{"formula": "Mg3PbO", "sg": "Pm-3m", "case": "temperature: 300, bands: hse06, doping: 20", "xc": "r2SCAN's bands fitted to HSE06's (with spin-orbit coupling)", "Eg used (HSE06+SOC, < 0 for band overlap) [eV]": -0.26}
{"formula": "Na4Ca(CN2)3", "sg": "Im-3m", "xc": "r²SCAN", "ρ_calc [g/cc]": 2.25, "decomposition energy ΔEd (compound minus competing phases) [meV atom⁻¹]": -21, "atomization energy per atom [eV/atom]": 4.87}
{"formula": "LiIn2GeAs", "sg": "R3m", "xc": "r2SCAN+rVV10", "net magnetization [μB per atom]": 0.0}
{"formula": "SbAsSe3", "sg": "C2", "xc": "r2SCAN+rVV10", "average volume per atom [A^3/atom]": 28}
{"formula": "Sc3Hf2Pt2Au3Sn5", "sg": "Imm2", "case": "temperature: 300, bands: hse06, carriers: holes, doping: 19", "xc": "r2SCAN's bands fitted to HSE06's (with spin-orbit coupling)", "HSE06+SOC band gap of the bands used [eV]": 0.53}
{"formula": "NaTaS2", "sg": "P63/mmc", "xc": "DD-r2SCANH with spin-orbit coupling", "DD-r2SCANH minimum direct gap minus fundamental gap [eV]": 0.86}
{"formula": "PdAs2O6", "sg": "P-31m", "xc": "r²SCAN", "calculated min. direct gap [eV]": 1.98}
{"formula": "Sc2Se3(0001) surface", "sg": "R-3c", "xc": "r²SCAN", "ionisation energy [eV]": 6.8}
{"formula": "HfTiB4", "sg": "P6/mmm", "case": "spin-orbit: if heavy", "xc": "the Boltzmann equation for a metal (on r2SCAN's electron-phonon coupling, with PBEsol's spin-orbit correction)", "phonon-limited electrical resistivity at 300 K (r2SCAN, including any spin-orbit correction) [μΩ-cm]": 6.28, "phonon-limited resistivity at 300 K along the most conductive direction (r2SCAN, with any spin-orbit correction) [μΩ-cm]": 5.65, "resistivity along the most resistive direction divided by that along the least resistive (r²SCAN, any spin-orbit correction included)": 1.44, "electron mean free path λ at 300 K (r2SCAN, with any SOC correction) [nm]": 39.1, "Drude transport lifetime τtr at T = 300 K [fs]": 47.2, "r2SCAN resistivity of a square wire of width 8 nm at 300 K, including any spin-orbit correction [μΩ-cm]": 26.9}
{"formula": "CdIn2SiN4", "sg": "Pmn21", "xc": "DD-r2SCANH with spin-orbit coupling", "calculated energy band gap [eV]": 2.2}
{"formula": "ScTaO4", "sg": "Cmmm", "xc": "r²SCAN", "incompressibility [GPa]": 208}
{"formula": "brannerite-type CdV2O6", "sg": "C2/m", "case": "gap: HSE06, wavelength: 193, period: 100, width: 30, height: 150", "xc": "r2SCAN with the gap of HSE06, with independent particles", "refractive index n of the film at 193 nm": 2.19, "k (film, λ = 193 nm)": 1.10}
{"formula": "TiO2-OI", "sg": "Pbca", "xc": "r²SCAN", "incompressibility [GPa]": 234, "observed": "TiO2 (phase not stated): bulk modulus 208 GPa"}
{"formula": "Sc3SeS2", "sg": "P-3m1", "case": "spin-orbit: if heavy", "xc": "isotropic Eliashberg theory in r2SCAN", "isotropic Migdal–Eliashberg critical temperature [K]": 7.0}
{"formula": "Ba4Bi2ScTaO12", "sg": "P2/m", "case": "gap: G0W0", "xc": "G₀W₀@r2SCAN", "remark": "may be a smaller cell's indirect gap", "calculated G0W0 direct quasiparticle gap [eV]": 2.10}
{"formula": "2H-CuAlO2", "sg": "P63/mmc", "case": "temperature: 300, grain: 1000", "xc": "r²SCAN", "lattice thermal conductivity along the most conductive direction at 300 K (BTE, r2SCAN) [W/m-K]": 81.22, "mean κ_lat at 300 K with no phonon–isotope scattering (r2SCAN phonon BTE) [W/m-K]": 64.91, "fractional four-phonon contribution to the inverse lifetime of heat-carrying phonons at 300 K from Boltzmann transport theory at the r2SCAN level [%]": 7.3, "phonon mean free path at 50% cumulative lattice thermal conductivity at 300 K (BTE, r2SCAN) [nm]": 81.1, "lattice contribution to the thermal conductivity along a at 300 K (Boltzmann transport, r2SCAN functional) [W/m-K]": 55.22, "r2SCAN lattice thermal conductivity κL in the b direction at 300 K from the phonon Boltzmann equation [W/m-K]": 55.22, "observed": "CuAlO2 (delafossite, R-3m): thermal conductivity 3.5 W/(m K) (298 K)"}
{"formula": "ZrSeS", "sg": "P3m1", "xc": "G₀W₀@r2SCAN", "n-type Fermi surface complexity factor Nv*K* from G0W0": 5.1, "G₀W₀ conduction-band effective mass in the light-mass direction [m0]": 0.53, "maximum eigenvalue of the G0W0 electron effective mass tensor [m0]": 2.04, "assured electron complexity factor (G0W0)": 5.1, "assured electron DOS mass mde from one-shot GW [m0]": 2.09}
{"formula": "KCaVO4", "sg": "P21/c", "case": "temperature: 300", "xc": "Boltzmann equation in r2SCAN", "remark": "relaxed again to a c axis 11% shorter than its try's", "average lattice thermal conductivity at 300 K (r2SCAN) [W/m-K]": 0.90, "300 K lattice thermal conductivity (LTC) in the lowest-κ direction from r2SCAN Boltzmann transport calculations [W/m-K]": 0.73, "lattice thermal conductivity anisotropy ratio κ_max/κ_min at 300 K (BTE, r2SCAN)": 1.53, "mean fractional phonon linewidth at T = 300 K from r²SCAN Boltzmann transport calculations [%]": 6.56, "relative coherence contribution to the lattice thermal conductivity at 300 K (BTE, r2SCAN) [%]": 43.19}
{"formula": "Mn2HfO6", "sg": "P-31m", "xc": "r2SCAN+U", "enthalpy of formation [eV/atom]": -2.5}
{"formula": "alpha-Fe2O3", "sg": "R-3c", "xc": "HSE06, on the structure from r2SCAN+U", "high-frequency dielectric constant (HSE06)": 6.12, "observed": "electronic permittivity 7 (single crystal, in the basal plane, infrared reflectivity)"}
{"formula": "RbCdAlTe3", "sg": "C2/c", "xc": "HSE", "calculated min. direct gap [eV]": 2.52, "ρ_calc [g/cc]": 4.50}
{"formula": "Sr4La4Al5TaSi2O24", "sg": "P-42m", "xc": "r²SCAN", "enthalpy of formation [eV/atom]": -3.4}
{"formula": "LiAl2PS2", "sg": "I-4m2", "xc": "DD-RSH-CAM", "calculated energy band gap [eV]": 3.8}
{"formula": "TiAl7", "sg": "P4/nmm", "xc": "r²SCAN", "enthalpy of formation [eV/atom]": -0.2}